Formula & Symmetry & System & Method & Remark & Result & experiment \\
\hline
RbSbBrF$_3$ & #2 & - & r2SCAN+rVV10 & - & V/N 21.5 Å^3/atom & volume = 22.29 Å³/atom (diffraction) \\
chalcopyrite MgSnAs$_2$ & #122 & start: r²SCAN & G₀W₀@r2SCAN & - & minimum direct G0W0 band gap (r2SCAN starting point) 1.49 eV; minimum direct gap minus fundamental gap from G0W0 on top of r2SCAN 0.00 eV & - \\
RuIr$_3$ intermetallic & #139 & - & r2SCAN & - & density ρ 20.08 g/cm³; formation energy with respect to competing phases 1 meV atom⁻¹; cohesive energy 6.93 eV/atom; Fermi-level density of states 0.83 per eV per atom & - \\
AuAsO4 & C2/c & - & r2SCAN+rVV10 & - & maximum acousto-optical figure of merit n⁶p²/(ρv³) for longitudinal sound waves 51.04 10⁻¹⁵ s³/kg; highest value of the Brillouin figure n⁷p²/(ρv) 516 10⁻⁹ m² s/kg; pressure derivative of the average refractive index (dn/dP) 27.18 10⁻³ per GPa & - \\
Sc$_4$RuAl$_3$ intermetallic & #123 & - & r2SCAN & - & ΔE$_f$ -0.56 eV/atom & - \\
half-Heusler LiMgAs & - & - & r2SCAN+rVV10 & - & B$_0$ 52 GPa & - \\
Cu$_2$InAlSeS$_3$ & #1 & - & r2SCAN & - & B$_0$ 76 GPa & - \\
Li$_3$Zn intermetallic & #225 & - & r2SCAN+rVV10 & - & density ρ 2.21 g/cm³; formation energy with respect to competing phases 35 meV atom⁻¹; cohesive energy 1.70 eV/atom; Fermi-level density of states 0.43 per eV per atom & - \\
CsPt$_2$S$_3$ (cesium platinum sulfide) & #166 & - & Boltzmann equation in r2SCAN & - & fractional contribution of intermode tunnelling to κ$_{ph}$ at T = 300 K from the phonon Boltzmann equation in r2SCAN 4.59 %; ratio of maximum to minimum directional lattice thermal conductivity at 300 K from the Boltzmann transport equation with the r2SCAN functional 7.43; minimum over directions of the lattice thermal conductivity κ$_l$ at 300 K from r2SCAN Boltzmann transport 0.51 W m⁻¹ K⁻¹; ⟨Γ/ω⟩ (phonon BTE, r2SCAN, 300 K) 1.22 %; κ$_l$,avg at T = 300 K (r²SCAN) 2.69 W m⁻¹ K⁻¹ & - \\
(1 0 $\bar{1}$)-oriented Hg$_2$SiF$_5$ surface & #11 & - & r2SCAN+rVV10 & perhaps lowered by a distortion & surface energy per unit area 0.23 J m-2 & - \\
BaZn$_2$O$_3$ (barium zinc oxide) & #71 & - & r2SCAN, of the electrons alone, at long wavelengths & - & double refraction 0.008; refractive index (RI) 2.090 & - \\
Ca$_3$AgZn intermetallic & #11 & - & revTPSS & - & magnetization M 0.00 μ_B/atom & - \\
BaMg$_2$O$_3$ (barium magnesium oxide) & #71 & - & fully quasi-harmonic phonons in HSE06 (with r2SCAN's k-mesh correction) & - & full-QHA orientation-averaged linear expansion coefficient α$_L$ at 300 K with the HSE06 hybrid functional 12.7 ×10⁻⁶ K⁻¹ & - \\
t-LaVO$_4$ & - & - & r2SCAN & - & V/N 15.2 Å^3/atom & LaVO4 (P21/c): volume = 13.90 Å³/atom (293 K, diffraction) \\
Hf$_2$Pt$_3$ intermetallic & #63 & - & r2SCAN+rVV10 & - & V/N 17.4 Å^3/atom & - \\
MgFeCrO4 & P4122 & - & r2SCAN+U & - & maximum local moment m$_{max}$ 3.79 μB; spontaneous magnetization 0.32 T; magnetic energy difference ΔE = E$_{other}$ − E$_{FM}$ (lowest-energy other order) -122 meV per magnetic atom & - \\